Simulation summary

wolframite-type MgWO4 (space group P2/c) | r2SCANh | volume per atom 11 A^3/atom; vs expt.: volume 10.98 Å³/atom (diffraction)
Cd3ZnSTe3 (space group #160) | DFT (PBEsol) | elastic stiffness coefficient c33 80.74 GPa | elastic stiffness coefficient c44 14.17 GPa | Poisson's ratio from the Hill-averaged bulk and shear moduli 0.340 | longitudinal acoustic velocity (polycrystalline average) 3.487 km/s | transverse elastic wave velocity in the polycrystal 1.716 km/s | θD from elastic constants 184.5 K
Cd2HgZnSe4 (space group #156) | rMS-RPBEl | volume per atom 28 A^3/atom
CeCuGe (space group #194) | AM05 | volume per atom 20 A^3/atom; vs expt.: volume 21.15 Å³/atom (diffraction)
ZrIrGe (space group #187) | vdW-DF-cx | frequency of the lowest Γ-point optical mode (negative values denote imaginary frequencies) 113.1 cm-1
delafossite copper(I) gallium oxide | DFT (PBEsol) (remark: without LO-TO splitting) | highest Γ-point phonon frequency 705 cm-1; vs expt.: highest zone-centre phonon 729 cm⁻¹ (rhombohedral delafossite, Raman spectroscopy)
Ga3AlPAs3 (space group #25), +0.5% isotropic strain within the (001) plane | r2SCAN meta-GGA | frequency of the lowest Γ-point optical mode (negative values denote imaginary frequencies) 77.84 cm-1 | ⟨ε∞⟩ 10.15 | n∞ (orientational average) 3.186
Al5PAs4 (space group #119) | PET-OMAD-S+D3(BJ) (machine-learned potential) | frequency of the lowest Γ-point optical mode (negative values denote imaginary frequencies) 68.75 cm-1
VNb3C2N2 (space group #156) | HSE06 hybrid DFT | formation energy per atom -0.7 eV atom⁻¹
Sc2NbAlC (space group #123) | MACE-MPA-0 (machine-learned potential) | isotropic shear modulus μ (Hill approximation) 76.72 GPa | Young's modulus E in the Hill approximation 185.0 GPa | elastic stiffness coefficient c11 183.1 GPa | elastic stiffness coefficient c12 53.98 GPa | elastic stiffness coefficient c13 60.52 GPa | elastic stiffness coefficient c33 233.0 GPa
Ti2WPt (space group #225) | r2SCAN meta-GGA | volume per atom 15 A^3/atom
Ge3Si2C (space group P3m1), -1% biaxial strain in the (10-10) plane | HSE06 hybrid DFT | calculated band gap Eg 0.0 eV
In5P2As3 (space group I-4m2) | r2SCAN+D3(BJ)-ATM | formation energy per atom -0.4 eV atom⁻¹
WMoS4 (space group #38) | r2SCAN+D3(BJ) | calculated smallest direct gap 1.777 eV; vs expt.: Mo0.5W0.5S2 (alloy, 2H, P63/mmc): smallest direct gap 1.94 eV (80 K, reflectance spectroscopy)
Si3Ge7 (space group #160), +1% isotropic strain within the (0001) plane | Tersoff (force field) (remark: without LO-TO splitting) | highest Γ-point phonon frequency 482 cm-1
NbSbS (space group #71) | PET-MAD-S 1.6 (machine-learned potential) | formation energy per atom -0.5 eV atom⁻¹